First-principles data

| compound | symmetry | system | measured | functional | result |
|---|---|---|---|---|---|
| RbTaF6 | Fm-3m | - | - | r2SCAN meta-GGA | calculated smallest direct gap 7.281 eV |
| NaYIn2Br6 | R3 | +5.4% shear strain between [0001] and [11-20] | - | HSE06 hybrid DFT | calculated smallest direct gap 4.338 eV; E_strain 2.014 meV atom⁻¹; shear stress 0.309 GPa |
| ordered CdS0.5Te0.5 | P-4m2, no. 115 | +3.6% [100] uniaxial strain, lateral dimensions fixed | - | HSE06 hybrid DFT | calculated smallest direct gap 1.213 eV |
| Rb4AuI3 | Cmmm, no. 65 | - | - | CAM-B3LYP | calculated smallest direct gap 6.504 eV |
| Zn2Ga2O5 | R3m | on the lattice of Cd2Ga2O5 | - | DFT-LDA | calculated smallest direct gap 0.619 eV |
| MgGa2SiN4 | I-42m, no. 121 | (001) plane strained biaxially by +3%, remaining dimensions unchanged | - | DFT (PBEsol) | calculated smallest direct gap 2.459 eV |
| LiAu2BiCl6 | R-3 | - | - | CAM-B3LYP | calculated smallest direct gap 6.493 eV |
| In4AlAs5 | I-4 | on the lattice of In4AlP5 | - | r2SCAN+D3(BJ)+SOC | calculated smallest direct gap 1.072 eV |
| KTaO3 | R-3, no. 148 | - | KTaO3 (Pm-3m): smallest direct gap 4.15 eV (295 K, spectroscopic ellipsometry) | HSE06 hybrid DFT | calculated smallest direct gap 6.355 eV |
| Cs3K2AgSb2 | R-3m, no. 166 | (0001) biaxial strain, ε = -3% | - | TPSSh | calculated smallest direct gap 2.064 eV; E_strain 9.524 meV atom⁻¹; average in-plane stress (tensile positive) -1.218 GPa |
| LiYAg2P2 | P-3m1, no. 164 | - | - | vdW-DF2 | calculated smallest direct gap 0.773 eV |
| Rb2Na2ThO4 | C2/m, no. 12 | - | - | DFT (PBEsol) | calculated smallest direct gap 2.016 eV |